Computed values

| compound | symmetry | case | functional | remark | result | observed |
|---|---|---|---|---|---|---|
| ferroelectric LiNbO3 | R3c | - | Boltzmann equation in r²SCAN | - | share of the lattice thermal conductivity that is tunnelling between modes at 300 K by the Boltzmann equation in r2SCAN 10.13 %; ratio of the best direction's lattice thermal conductivity to the worst's at 300 K by the Boltzmann equation in r2SCAN 1.34; lattice thermal conductivity in its worst direction at 300 K by the Boltzmann equation in r2SCAN 4.12 W/(m K); mean width of the phonons, as a share of their frequency, at 300 K by the Boltzmann equation in r2SCAN 2.99 %; mean lattice thermal conductivity in r2SCAN at 300 K 4.59 W/(m K) | thermal conductivity = 0.042 W/(cm K) (300 K) |
| Ba3Sr3As2N2 | P63/mmc | - | hybrid DFT (HSE06) | - | computed least direct gap 1.48 eV | - |
| HgAgDy | P6₃/mmc, no. 194 | spin-restricted | DFT (r2SCAN) | - | density 11.66 g/cm³; states at Fermi level 0.533 per eV per atom | - |
| TeSe₂ | C2, no. 5 | - | hybrid DFT (HSE06) | - | computed least direct gap 1.25 eV | - |
| PdTeBr₂ | P1̄, no. 2 | - | Boltzmann equation in r²SCAN+rVV10 | - | share of the lattice thermal conductivity that is tunnelling between modes at 300 K by the Boltzmann equation in r2SCAN 5.00 %; ratio of the best direction's lattice thermal conductivity to the worst's at 300 K by the Boltzmann equation in r2SCAN 3.60; lattice thermal conductivity in r2SCAN with dispersion forces at 300 K in the worst direction 0.72 W/(m K); mean width of the phonons, as a share of their frequency, in r2SCAN with dispersion forces at 300 K 2.0 %; mean lattice thermal conductivity at 300 K by the Boltzmann equation in r2SCAN 1.62 W/(m K) | - |
| lead-tin yellow type I (SnPb₂O₄) | P4₂/mbc, no. 135 | - | DFT (r2SCAN) | - | density 8.06 g/cm³; energy above competing phases -24 meV/atom; cohesive energy 4.43 eV/atom | - |
| ZrMgO₃ | R3̄, no. 148 | - | derived from first-order quasi-harmonic phonons in HSE06 (with r²SCAN's k-mesh correction) | - | thermoelastic relaxation strength at 300 K by HSE06 11.12 parts per thousand | - |
| FeMnP₂ | Pmc2₁, no. 26 | - | DFT (r2SCAN) | - | density 6.06 g/cm³; energy above competing phases 4 meV/atom; cohesive energy 4.17 eV/atom; states at Fermi level 0.32 per eV per atom | - |
| ZnBa₂O₃ | C2/c, no. 15 | - | r²SCAN+rVV10 | - | energy of formation -2.52 eV per atom | - |
| Co₃Y | R3̄m, no. 166 | - | DFT (r2SCAN) | - | largest atomic moment 1.87 μB; magnetisation 0.80 T; size of the spin polarisation at Fermi level 51 %; lead of parallel spins over the best other order 62 meV per magnetic atom | ordered moment = 0.8 μB (single crystal, for Co, polarised neutron diffraction), saturation moment per atom = 0.3125 μB (polycrystal, 4.2 K, magnetisation isotherms to 10 T) |
| Al₂Fe₃Ge | P6₃/mmc, no. 194 | - | r²SCAN+DMFT at 600 K with a fixed double counting, paramagnetic, from the conductivity under 0.5 eV | - | plasma energy of the conductivity under 0.5 eV by DMFT 3.71 eV | - |
| Mo₅SiB₂ (T2) | - | (103) surface | DFT (r2SCAN) | - | surface energy 3.05 J/m² | - |
| Zr₃Ca₂O₈ | C2/m, no. 12 | - | DFT (r2SCAN) | - | lattice thermal conductivity in its best direction at 600 K by the Boltzmann equation in r2SCAN 3.78 W/(m K) | - |
| InTe | P6₃/mmc, no. 194 | - | phonons at Γ and the response to a field (r²SCAN+rVV10) | - | static permittivity, as AMSET was given it 10.4; polar phonon's effective energy 21 meV | - |
| ThCs₂Te₃ | C2/m, no. 12 | - | hybrid DFT (HSE06) | - | energy of formation -1.42 eV per atom | - |
| Sr2SeS | R-3m | - | r²SCAN+rVV10 | - | density 4.13 g/cm³; energy above competing phases 6 meV/atom; cohesive energy 4.85 eV/atom | - |
| Nb₂Te₉ | P1̄, no. 2 | temperature: 300, bands: hse06, carriers: holes, doping: 19 | phonons at Γ and the response to a field (r²SCAN+rVV10) | - | static permittivity, as AMSET was given it 17.7; polar phonon's effective energy 9 meV | - |
| NiCu₂SiO₅ | C2/c, no. 15 | temperature: 300, grain: 20 | r²SCAN+U | without scattering by spins | lattice thermal conductivity in its best direction at 300 K by the Boltzmann equation in r2SCAN+U 3.81 W/(m K); mean lattice thermal conductivity with one isotope of each element at 300 K by the Boltzmann equation in r2SCAN+U 2.66 W/(m K); lattice thermal conductivity along a at 300 K by the Boltzmann equation in r2SCAN+U 2.27 W/(m K); lattice thermal conductivity along b at 300 K by the Boltzmann equation in r2SCAN+U 1.87 W/(m K); lattice thermal conductivity along c at 300 K by the Boltzmann equation in r2SCAN+U 3.57 W/(m K) | - |
| Co2FeAl | Fm-3m | - | DFT (r2SCAN) | - | contrast of the reflectance between polarisations at 633 nm 0 points; mean ε2 of the transitions between bands from 800 to 2500 nm 3.6; mean absorption of a small sphere in water from 700 to 1350 nm 6.7 μm² per μm³; mean absorption of a small sphere in water from 400 to 700 nm 11.6 μm² per μm³ | - |
| L12 Ni3Pt | Pm-3m | - | DFT (r2SCAN) | - | density 12.96 g/cm³; energy above competing phases -10 meV/atom; cohesive energy 5.00 eV/atom; states at Fermi level 1.29 per eV per atom | - |
| NpCuTe₂ | P2₁/c, no. 14 | - | r²SCAN with independent particles and HSE06's gap, where absorption reaches 1 per μm | - | photon energy at which absorption reaches 1 per μm 1.02 eV | - |
| Sc₂SeO₆ | P2₁2₁2₁, no. 19 | - | DFT (r2SCAN) | - | energy of formation -2.43 eV per atom | - |
| GaSiO₃ | P3̄1m, no. 162 | - | r²SCAN+rVV10 | - | density 4.27 g/cm³; energy above competing phases 43 meV/atom; cohesive energy 5.79 eV/atom | - |
| ordered Bi₂Se₁.₅S₁.₅ | Pmc2₁, no. 26 | - | DD-RSH-CAM with spin-orbit coupling | - | computed excess of the least direct gap over the band gap by DD-RSH-CAM 0.00 eV | - |